First-principles data

- Lu3InN4 in C2/m, C2/m order with 46% unlike pairs: PET-MAD-S 1.6 (machine-learned potential) energy difference ΔE with respect to the C2/m arrangement having 42% dissimilar-atom pairs 0.990 meV per atom
- anti-La2O3-type Mg₃Sb₂: vdW-DF-C09 frequency of the lowest Γ-point optical mode (negative values denote imaginary frequencies) 78.56 cm-1
- Pt₂NiGe₂ in Amm2, orthorhombic, at 7.5 GPa: PBE DOS within ~0.2 eV of EF 0.404 states/eV per atom
- zinc-blende GaBi, -3% biaxial strain in the (110) plane: RPBE DOS within ~0.2 eV of EF 0.110 states/eV per atom, strain energy per atom 12.54 meV per atom, direction-averaged in-plane stress σip (positive for tension) -2.052 GPa
- Sc2InGaSe6 in R3, +3% biaxial strain in the (0001) plane: PBEsol volume 24.2 Å³/atom
- RbBiO₃ in Pm3̄m, cubic: LDA νH 0.186, vL (polycrystal) 5.091 km/s, polycrystalline transverse sound velocity 3.160 km/s, elastic-constant Debye temperature TD 417.7 K
- BiSbSe₄ in P6̄m2, hexagonal: PBEsol volume 25.6 Å³/atom
- BaRh₂B₂ in I4/mmm, tetragonal: PET-OMat-S (machine-learned potential) formation energy -0.48 eV atom⁻¹
- InGaAlP3 in P3m1, +2.25% biaxial strain in the (11-20) plane, other dimensions held: PBE+D3(BJ) calculated smallest direct gap 0.944 eV
- SnMoSe4, sheet, on the lattice of SnMoS4: r2SCAN DOS within ~0.2 eV of EF 0.337 states/eV per atom
- Al₂O₃ in R3̄, rhombohedral: PBE length of lattice vector a 4.850 Å, c-axis lattice parameter 13.57 Å, mass density 3.675 g/cm³, average nearest-neighbor distance ⟨dNN⟩ 1.865 Å [experiment: Al2O3 (phase not stated): density = 3.9 g/cm³ (fiber)]
- LaScTiBiO₆ in Pm, monoclinic: PBE (remark: doubtful) DOS within ~0.2 eV of EF 0.041 states/eV per atom
- defect chalcopyrite ZnGa₂Se₄ in I4̄, tetragonal, +1% biaxial strain in the (001) plane: PBE hole effective mass (harmonic mean over directions) 0.312 m₀, strain energy per atom 0.702 meV per atom, direction-averaged in-plane stress σip (positive for tension) 0.525 GPa
- Tl₂NiZrTe₄ in I4̄2m, tetragonal: revPBE DOS within ~0.2 eV of EF 0.738 states/eV per atom, near-EF spin polarization -30.16 %, largest on-site spin moment 0.767 μ_B
- TaVSn₂S₆TeSe in P3m1, trigonal, +1.6% biaxial strain in the (0001) plane: rVV10 strain perpendicular to the (0001) plane -1.174 %
- Sn₅S₂Se₂Te in R3̄m, rhombohedral: PBEsol volume 26.1 Å³/atom
- GaAlO₃ in R3m, rhombohedral: WC hole effective mass (harmonic mean over directions) 0.771 m₀
- Pb₂ZrTiO₆ in Amm2, orthorhombic: PBEsol (remark: doubtful: it includes the strain energy of another functional's geometry) formation energy -2.44 eV atom⁻¹
- Sc₂InAlN₄ in P4/mmm, tetragonal: PET-OMAD-S (machine-learned potential) single-crystal elastic constant C44 132.0 GPa
- BiSb₃Se₂Te₄ in R3m, rhombohedral, +3% biaxial strain in the (0001) plane: PET-MAD-S 1.6+D3(BJ) (machine-learned potential) strain energy per atom 10.98 meV per atom, direction-averaged in-plane stress σip (positive for tension) 1.794 GPa
- B1 AgBr, started as P21/m: GFN1-xTB (tight binding) G_Hill 10.83 GPa, E_VRH 30.49 GPa, single-crystal elastic constant C11 85.43 GPa, single-crystal elastic constant C12 39.55 GPa, single-crystal elastic constant C44 6.21 GPa, energy relative to the rock-salt phase 0.01 meV per atom [experiment: shear modulus = 8.7 GPa (isotropic-solid value), Young's modulus = 25.3 GPa, C11 = 56.3 GPa (rock-salt, single crystal, 300 K), C12 = 32.8 GPa (cubic, single crystal, 298 K), C44 = 7.2 GPa (rock-salt, single crystal, 300 K)]
- TiVSnS₆, two-dimensional structure: PBEsol length of lattice vector a 3.377 Å, b-axis length 18.03 Å, average nearest-neighbor distance ⟨dNN⟩ 2.382 Å, vertical height h between the lowest and highest atoms 2.942 Å, distance from titanium to the closest atom in its first coordination shell 2.389 Å, maximum first-shell bond length around titanium 2.435 Å
- cristobalite-like BPO₄, +2.25% biaxial strain in the (001) plane: AM05 frequency of the lowest Γ-point optical mode (negative values denote imaginary frequencies) 203.8 cm-1
- TaMoC₂ in C2/m, monoclinic, on the lattice of TaNbC2: PBE (remark: doubtful) DOS within ~0.4 eV of EF 0.451 states/eV per atom
- ScMn₂NbO₆ in R3, rhombohedral: PBE+U magnetization M 0.00 μB/atom
- Mg₃Se₂Te in P3m1, trigonal: PET-MAD-S 1.6 (machine-learned potential) volume 28.7 Å³/atom
- BAs, two-dimensional structure: GFN1-xTB (tight binding) average in-plane Young's modulus of the sheet 121.0 N/m
- PtGe in P2₁3, cubic: PBEsol formation energy -0.32 eV atom⁻¹ [experiment: PtGe (Pnma): formation enthalpy = -90.79 kJ/mol (direct synthesis calorimetry)]
- CsKNb₂O₆ in P4/mmm, tetragonal: PBEsol (remark: doubtful) hole effective mass (harmonic mean over directions) 0.960 m₀
- HfTaC₂ in P4/mmm, tetragonal, on the lattice of VTaC2: PBEsol bulk modulus 514 GPa
- Ta2CS in R-3m, -3.6% biaxial strain in the (10-10) plane: PET-OMAD-S (machine-learned potential) (remark: without LO-TO splitting) top zone-centre optical mode 715 cm-1
- cubic perovskite LaAlO₃, +1% biaxial strain in the (111) plane: PBEsol frequency of the lowest Γ-point optical mode (negative values denote imaginary frequencies) 132.2 cm-1